Fe3Co, (010) film, about 8 Å thick ({110} on the underlying cubic axes), with Pd for the outermost Co; rVV10; work function: 5.1 eV
Mg4SiGe in R-3m, (11-20) surface, 9.0 Å film; DFT-PBE; electron affinity (EA): 3.4 eV
LiO4Cl in Cmcm; DFT-PBE (remark: doubtful); mean atomic volume: 13 A^3/atom; vs experimental value: LiO4Cl (Pnma): volume 12.05 Å³/atom (diffraction)
BaAl2B2O7 in R32; DFT (r2SCAN) (remark: doubtful: it includes the strain energy of another functional's geometry); ΔHf: -3.0 eV atom⁻¹
Y2CSe in R-3m, (11-20) surface plane, 5.6-Å-thick slab; DFT-PBEsol; surface energy: 1.7 J/m2
arsenopyrite FeAsS, (001) surface plane, 5.3-Å-thick slab; DFT-PBEsol (remark: doubtful); work function: 4.9 eV
BaCuRuAs2 in I-4m2, La at the Ba position, 1 out of 5; DFT-PBE (remark: doubtful: the average over energy may be far from the value at the Fermi level itself, and can even change the other way); density of states within about 0.4 eV of the Fermi energy: 0.785 states/eV per atom
ordered Mg0.2Zn0.8O in I-4, (100) surface plane, 7.2-Å-thick slab; DFT (r2SCAN) (remark: doubtful: it includes the strain energy of another functional's geometry); surface energy: 1.9 J/m2
6H-CdI2 in P-3m1, sheet, 2 layers; r²SCAN+rVV10; IP: 6.6 eV
ordered Sn0.75Ge0.25O2 in C2/m, neutral O vacancy (site 1 of 3), 36-atom supercell, referenced to the pure elements; PBE+D3(BJ) (remark: doubtful: it includes the strain energy of another functional's geometry); formation enthalpy: 4.2 eV
SnSi2CGe2 in Imm2, (100) surface plane, 3.8-Å-thick slab; rev-vdW-DF2; IP: 5.1 eV
PbCdTe2 in Pmn21; PET-OMAD-S (machine-learned potential) (remark: doubtful: it relaxed to a cell whose proportions differ from the given one's by over 8%); lowest Γ-point phonon frequency excluding acoustic modes (imaginary reported as negative): 21.93 1/cm
ScGaP2O8 in P-4; DFT-PBEsol; ΔHf: -2.5 eV atom⁻¹
GeSb2Te4 in R-3m; DFT (LDA); density of states within about 0.4 eV of the Fermi energy: 0.460 states/eV per atom
TiSnSe2Te2 in Pm, neutral Se vacancy (next to 2 Sn and 1 Ti), 24-atom cell; r²SCAN+D3(BJ); average outward relaxation of the first-neighbor shell around the defect: -0.026 Å; maximum host-atom displacement: 0.499 Å
TiMg in Pm-3m, (110) surface, 11.8 Å film; DFT (r2SCAN); density of states within about 0.2 eV of the Fermi energy: 1.377 states/eV per atom